r²SCAN run on CuS6Sc7 (R-3) finished: bulk modulus = 98 GPa
r²SCAN run on AuGaZr2 (Amm2) finished: bulk modulus = 128 GPa
r²SCAN run on Bi2CaO5 (Pbca) finished: bulk modulus = 81 GPa
r2SCAN+rVV10 run on Li2Pb2Se2Te (R-3m) finished: bulk modulus = 44 GPa
r²SCAN run on O8TeWZr (P2) finished: bulk modulus = 110 GPa
GGA-PBEsol run on Sc3ZrTiN5 (I4mm) finished: bulk modulus = 240 GPa
r2SCAN+rVV10 run on In2Se3Th (C2/m) finished: bulk modulus = 34 GPa
r²SCAN run on BaCdMgTe3 (Cmcm) finished: bulk modulus = 30 GPa
r²SCAN run on CsInO2 (Pna21) finished: bulk modulus = 47 GPa
r2SCAN+D4 run on 1T'-MoTe2 finished: bulk modulus = 36 GPa [lab value: bulk modulus 24 GPa (1T' monoclinic, high-pressure XRD equation of state)]
r2SCAN+rVV10 run on Cd2Zn2PSe2Br (P-3m1) finished: bulk modulus = 58 GPa
r²SCAN run on Li18ScHf3Zr5N17 (P1) finished: bulk modulus = 131 GPa